PET-OMat-S (machine-learned potential) run on BeSnPAs (space group #9) finished: formation enthalpy = -0.2 eV per atom
Stillinger-Weber (force field) run on zinc telluride (ZnTe) (space group #160) finished: mean atomic volume = 28 Å³/atom [measured: ZnTe (F-43m): volume 28.22 Å³/atom (diffraction)]
SevenNet-0 (machine-learned potential) run on Cs₃AgTe (space group #176) finished: bulk modulus B_0 = 10 GPa
DSH run on rock-salt thallium monobromide finished: calculated E_g^dir = 3.526 eV [measured: TlBr (CsCl structure, Pm-3m): smallest direct gap 3.02 eV (4.2 K, X6+ to X6-)]
HSE06 run on CaNiSiGe₂ (space group #107), same cell size and shape as CaPtSiGe₂ finished: calculated bandgap = 0.0 eV
r²SCAN run on RbCdYBr₅Cl (space group #1) (remark: without LO-TO splitting) finished: highest Γ-point phonon frequency = 248 1/cm
PET-OMat-S (machine-learned potential) run on Ba₂Ca₂ZnCdS₆ (space group #38) finished: formation enthalpy = -1.6 eV per atom
r²SCAN+SOC run on V₄NbB₄ (space group #87) finished: mean atomic volume = 11 Å³/atom
r²SCAN run on Cu₂CdHfSe₂Te₂ (space group #42), under biaxial strain of +1% in the (001) plane finished: distance from hafnium to the furthest atom in its first coordination sphere = 2.741 Å, relative change in the (001) interplanar spacing = -1.354 %
r²SCAN+D3(BJ) run on In₃GaSe₄ (space group #160) finished: formation enthalpy = -0.6 eV per atom
rSCAN run on VRhGe (space group F-43m) finished: calculated E_g^dir = 1.167 eV
r²SCAN run on Mg₅SSe₄ (space group #71), +1.2% [010] uniaxial strain finished: a = 3.813 Å, unit cell dimension b = 5.479 Å, c = 19.09 Å, theoretical density = 3.910 g/cm³, mean distance to the closest neighbouring atom = 2.675 Å, shortest Se–neighbor distance in the first coordination shell = 2.686 Å